DFT results

zinc-blende gallium phosphide (+2% axial strain along [110] at fixed cross-section) was studied in r2SCAN, where its effective mass of electrons equals 0.33 m_e. Experiment gives unstrained GaP (F-43m) an electron mass of 0.35 m_e (298 K).

trigonal TaW3S2Se6 in P3m1, no. 156 was studied in PBE (remark: doubtful: the average over energy may be far from the value at the Fermi level itself, and can even change the other way), where its D(E) averaged from about 0.4 eV below to about 0.4 eV above E_F equals 0.194 states/eV per atom.

B2 PtHf in Pm-3m, no. 221 was studied in r2SCAN+rVV10, where its cell volume per atom equals 18.0 A^3/atom. When it is measured, the volume is 16.85 Å³/atom (diffraction).

layered perovskite distrontium ruthenate in I4/mmm, no. 139 ((001) biaxial strain, ε = -2.4%) was studied in PBE, where its a-axis length equals 3.789 Å, its cell length c equals 13.11 Å, its density ρ equals 6.005 g/cm3, its ⟨d_NN⟩ equals 2.128 Å, its shortest Ru–neighbor distance in the first coordination shell equals 1.894 Å and its longest Ru–X distance (X = first-shell neighbor) equals 2.123 Å. Experimentally, unstrained Sr2RuO4 (K2NiF4 type, I4/mmm) has a = 3.87, c = 12.74 Å and a density of 5.911 g/cm³.

cubic HfSnO3 in Pm-3m, no. 221 (P = 6 GPa) was studied in PBE0@PBE, where its calculated direct gap E_g,dir equals 3.351 eV.

Within r2SCAN, SnSi11 in P-4m2 (+1% biaxial strain in the (001) plane) is found to have a strain energy of 2.201 meV atom⁻¹ and an average in-plane stress (tensile positive) of 1.653 GPa.

Within SevenNet-0 (machine-learned potential), tetragonal In2Ni in I4/mmm, no. 139 (remark: without LO-TO splitting) is found to have a highest Γ-point phonon frequency of 120 cm-1.

Within PET-OMat-S (machine-learned potential), tetragonal Al2Ga3InN6 in P-4m2, no. 115 ((110) biaxial strain, ε = -2.25%) (remark: without LO-TO splitting) is found to have a highest Γ-point phonon frequency of 764 cm-1.

Within PBE, hexagonal LiNa3S4 in P-6m2, no. 187 (uniaxial strain ∥ [0001]: -1%) is found to have a strain energy of 0.417 meV atom⁻¹ and a uniaxial stress (tension positive) of -0.486 GPa.

zinc-blende ZnSe in F-43m (+2.4% biaxial strain in the (001) plane) was studied in PBEsol, where its density ρ equals 5.256 g/cm3, its ⟨d_NN⟩ equals 2.457 Å, its shortest Se–neighbor distance in the first coordination shell equals 2.457 Å, its longest Se–X distance (X = first-shell neighbor) equals 2.457 Å and its out-of-plane strain normal to (001) equals -2.934 %. Experiment gives unstrained ZnSe (zincblende, F-43m) a density of 5.27 g/cm³.

Within PBEsol+D3, CdZnSe2 in P3m1 is found to have an effective mass of electrons of 0.08 m_e.

orthorhombic PbSiGe2 in Pmm2, no. 25 (uniaxial strain ∥ [100]: +4.5%) was studied in PBE, where its a-axis length equals 4.391 Å, its cell parameter along the b axis equals 4.236 Å, its cell length c equals 5.981 Å, its density ρ equals 5.680 g/cm3, its ⟨d_NN⟩ equals 2.577 Å and its shortest Pb–neighbor distance in the first coordination shell equals 2.683 Å.

Within MACE-MPA-0 (machine-learned potential), monoclinic magnesium metagermanate in C2/c, no. 15 is found to have a cell volume per atom of 12.2 A^3/atom. As measured, MgGeO3 (C2/c) has a volume of 10.88 Å³/atom (293 K, diffraction).

Within SCAN, NiAs-type chromium monotelluride (uniaxial strain ∥ [11-20]: -1%) is found to have a D(E) averaged from about 0.2 eV below to about 0.2 eV above E_F of 0.348 states/eV per atom, an avg. Fermi velocity v_F of 4.563 10⁵ m/s, a DOS spin polarization near E_F of 99.99 % and a largest atomic spin magnetic moment of 3.987 Bohr magnetons. In experiments on unstrained CrTe (NiAs type, P63/mmc), the ordered moment is 2.45 μB (for Cr).

Within PET-OMat-S (machine-learned potential), CsCl-type LaAg in Pm-3m, no. 221 is found to have a Voigt–Reuss–Hill shear modulus of 19.05 GPa, a polycrystalline Young's modulus (Hill) of 50.47 GPa, an elastic stiffness constant C11 of 74.16 GPa, an elastic stiffness constant C12 of 34.91 GPa, an elastic stiffness constant C44 of 18.68 GPa and a Poisson's ratio ν_H in the Hill approximation of 0.325. Experimentally, LaAg (Pm-3m) has a C11 of 60.3 GPa (270 K, elastic constant measurement), a C12 of 43.2 GPa (270 K, elastic constant measurement) and a C44 of 20.9 GPa (270 K, elastic constant measurement).

tetragonal CaSe2 in I4/mmm, no. 139 (+3% axial strain along [001] at fixed cross-section) was studied in HSE06@PBE, where its calculated bandgap energy equals 0.86 eV.